Simulation summary

NiAs-type CuSn by r2SCAN+rVV10 (remark: with most of the surface rearranged) -> degree of elongation of the equilibrium particle shape 1.15, flatness of the Wulff construction 1, surface energy weighted by Wulff facet area fractions 1.005 J/m^2, formation energy at a particle size of 5 nm 0.129 eV/atom, sphericity of the equilibrium crystal shape 0.95
GaAl2Sb3 (No. 9) by r2SCAN+rVV10 -> shear elastic modulus 33 GPa, Young's modulus (Y) 83 GPa
CsSbI4 (No. 15), (111) facet by r2SCAN+rVV10 (remark: perhaps lowered by a distortion) -> γ_surf 0.19 J/m^2
BaPdHf7O16 (No. 1) by r2SCAN0 -> ΔHf -3.48 eV/atom
Cu3TaSe2S2 (No. 35) by r²SCAN -> ΔHf -0.66 eV/atom
C36 Laves phase MgNi2, (10-10) facet by r²SCAN (remark: on (10−10), next to Mg and Ni, at a higher saddle than the lowest, with the bond at 1.76 Å) -> r2SCAN TS energy for CO2 dissociation relative to the gas-phase molecule and clean surface -1.15 eV
Ce2ZrN3 (No. 71) by r²SCAN -> volume per atom 14.6 Å³/atom
Y3CoO6 (No. 148) by HSE06 -> calculated bandgap energy 4.51 eV
Ba3Pt2Sb3 (Cmcm) by r²SCAN -> ΔHf -1.10 eV/atom
Zr2TaTe6 (C2/m) by rev-vdW-DF2 -> total magnetic moment per atom 0.00 Bohr magnetons per atom
LaMg11Zn (C2/m) by r²SCAN -> volume per atom 23.2 Å³/atom
Na3As-type sodium antimonide by r2SCAN+rVV10 -> volume per atom 28.6 Å³/atom; vs experiment: volume 29.48 Å³/atom (diffraction)
Cu2SnSe2S (No. 36) by r2SCAN+rVV10 -> volume per atom 21.8 Å³/atom
CsCuSe (No. 51) by HSEsol -> ΔHf -0.82 eV/atom
TaMo (Cmmm), (111) surface by r²SCAN -> WF 4.68 eV
half-Heusler LiGaSn, (110) facet by r2SCAN+rVV10 -> WF 4.24 eV
Ti4SiN2 (No. 194) by r²SCAN -> theoretical density 4.75 g cm⁻³, ΔE vs. competing phases 153 meV atom⁻¹, cohesive energy 6.03 eV/atom, total density of states (TDOS) at EF 0.48 per eV per atom
Na2Mg3F8 (C2/m) by r2SCAN+rVV10 -> ΔHf -3.60 eV/atom
Ni13Pd2 (No. 2), F interstitial by r²SCAN -> F–host binding energy for a single guest atom 0.76 eV, relaxation volume of one F interstitial 14.5 Å^3, change in total magnetic moment of the cell on adding one F atom 0.73 Bohr magnetons
CdZn4Se5 (I-4) by r²SCAN -> high-frequency dielectric constant ε∞ (r2SCAN) 6.44
Ba2CdGe2O7 (No. 113) by r2SCAN+rVV10 -> shear elastic modulus 28 GPa, Young's modulus (Y) 75 GPa
Ba3SrTa2O9 (P63/m), (0001) surface by r²SCAN -> CO adsorption energy (ΔE_ads) at a cationic metal or metalloid center -0.32 eV
LiMgPtAl (No. 216), (111) facet by PBEsol -> γ_surf 1.06 J/m^2
ErPd3Zn2 (P63/mmc) by r²SCAN -> incompressibility 125 GPa